{"compound": "rock-salt stannous telluride(110) surface", "space_group": "Fm-3m", "system": "13.6 Å film", "method": "GGA-PBE", "VBM depth below vacuum [eV]": 4.48}
{"compound": "In2GaN2As", "space_group": "Imm2", "method": "GGA-PBEsol", "cell volume per atom [A^3/atom]": 17.5}
{"compound": "GaB3Sb2P2", "space_group": "Cmm2", "method": "DFT-LDA", "largest normal-mode wavenumber at the simulation cell's Brillouin-zone center [1/cm]": 651.4, "mixing energy relative to GaB3P4 and GaB3Sb4 in the P-43m structure [meV/atom]": 104.9}
{"compound": "chromium phosphorus tetrasulfide", "space_group": "C2/m", "system": "two-dimensional (2D) nanosheet, 2 layers", "method": "HSE", "computed bandgap energy [eV]": 2.10, "lab value": "bulk CrPS4 (C2/m): optical gap = 1.4 eV (optical absorption edge)"}
{"compound": "HfPtSi2(010) surface", "space_group": "Pmn21", "system": "11.5 Å film", "method": "MACE-MPA-0 (machine-learned potential)", "surface formation energy [J m⁻²]": 1.67}
{"compound": "GeSi2C2Sn", "space_group": "P3m1", "system": "neutral C vacancy (next to 1 Si), 24-atom cell", "method": "GGA-PBEsol", "DOS near EF (about ±0.4 eV) [states/eV per atom]": 0.256}
{"compound": "chalcopyrite silver gallium disulfide(110) surface", "system": "4.1 Å film", "method": "GGA-PBEsol", "computed bandgap energy [eV]": 2.42, "lab value": "bulk AgGaS2 (I-42d): band gap = 2.7 eV (300 K, thermal gap)"}
{"compound": "2H-GaCuO2", "space_group": "P63/mmc", "system": "(10-10) surface, 7.9 Å film", "method": "r2SCAN+D3(BJ)-ATM", "surface formation energy [J m⁻²]": 1.05}
{"compound": "Ti2PtNiSi2", "space_group": "Pmn21", "system": "substitutional Ag impurity at the Pt site (Ag_Pt), 1 in 4", "method": "r²SCAN", "DOS near EF (about ±0.4 eV) [states/eV per atom]": 0.497}
{"compound": "VW3", "space_group": "Cmmm", "system": "(010) surface, 6.7 Å film", "method": "DFT-LDA", "DOS near EF (about ±0.2 eV) [states/eV per atom]": 1.029}
{"compound": "rutile germanium(IV) oxide(001) surface", "space_group": "P42/mnm", "system": "4.3 Å film", "method": "GGA-PBEsol", "VBM depth below vacuum [eV]": 6.91}
{"compound": "TiAsCl", "space_group": "P3m1", "system": "two-dimensional (2D) nanosheet, 3 layers", "method": "rev-vdW-DF2", "remark": "doubtful", "VBM depth below vacuum [eV]": 5.16}
{"compound": "Tl3Al3P3SbAs2", "space_group": "P31m", "system": "neutral Tl vacancy (next to 3 P and 1 Sb), 36-atom cell", "method": "GGA-PBEsol", "mean radial displacement of the defect's first coordination shell (positive outward) [Å]": -0.301, "maximum displacement of a host atom from its unrelaxed position [Å]": 0.329}
{"compound": "AlB3N4", "space_group": "P-43m", "method": "PW91", "cell volume per atom [A^3/atom]": 7.1}
{"compound": "Pb3SSeTe", "space_group": "I4mm", "method": "GGA-PBEsol", "cell volume per atom [A^3/atom]": 29.4}
{"compound": "CaZn3O4", "space_group": "Amm2", "system": "substitutional N impurity at the O site (N_O) (next to 2 Ca and 2 Zn), 25% N", "method": "r²SCAN", "net spin magnetization integrated over the cell [Bohr magnetons]": 0.999}
{"compound": "SnGe3", "space_group": "R3m", "system": "substitutional As impurity at the Ge site (As_Ge) (next to 1 Ge and 3 Sn), 1 in 21", "method": "r²SCAN", "remark": "doubtful", "DOS near EF (about ±0.4 eV) [states/eV per atom]": 0.130}
{"compound": "Sc2GaAlN4", "space_group": "P3m1", "system": "neutral vacancy on the N sublattice (V_N) (next to 1 Al and 3 Sc), 32-atom cell", "method": "GGA-PBEsol", "mean radial displacement of the defect's first coordination shell (positive outward) [Å]": -0.043, "maximum displacement of a host atom from its unrelaxed position [Å]": 0.058}
{"compound": "Ge5SiN8", "space_group": "Pm", "system": "Sb substituting for Ge (site 1 of 5), 1 in 10", "method": "SevenNet-l3i5 (machine-learned potential)", "substitution energy [eV]": 2.44}
{"compound": "Sr4Hf2ZrNbO12", "space_group": "I4/mmm", "method": "revPBE", "remark": "doubtful: it includes the strain energy of another functional's geometry", "mixing energy relative to Sr2HfNbO6 and Sr2HfZrO6 in the P4/mmm structure [meV/atom]": 11.33}
{"compound": "B2 NiAl", "space_group": "Pm-3m", "system": "(110) surface, 18.4 Å film", "method": "GGA-PBE", "DOS near EF (about ±0.2 eV) [states/eV per atom]": 0.470}
{"compound": "platinum diarsenide(001) surface", "space_group": "C2/m", "system": "5.5 Å film", "method": "GGA-PBEsol", "surface formation energy [J m⁻²]": 0.41}
{"compound": "Sc2ZrAs2Se2", "space_group": "Pmmm", "method": "DFT-LDA", "unit cell dimension a [Å]": 5.291, "b lattice parameter [Å]": 5.311, "c-axis lattice parameter [Å]": 5.319}
{"compound": "3R-molybdenum(IV) selenide", "system": "two-dimensional (2D) nanosheet, 3 layers", "method": "PBE+D3(BJ)", "remark": "doubtful", "VBM depth below vacuum [eV]": 4.84}